{"compound": "Ruddlesden-Popper Sr2TiO4", "space_group": "I4/mmm", "method": "PBE", "enthalpy of formation [eV per atom]": -3.05, "measured": "formation enthalpy = -2288 kJ/mol (298 K, Kubaschewski's thermochemical tables)"}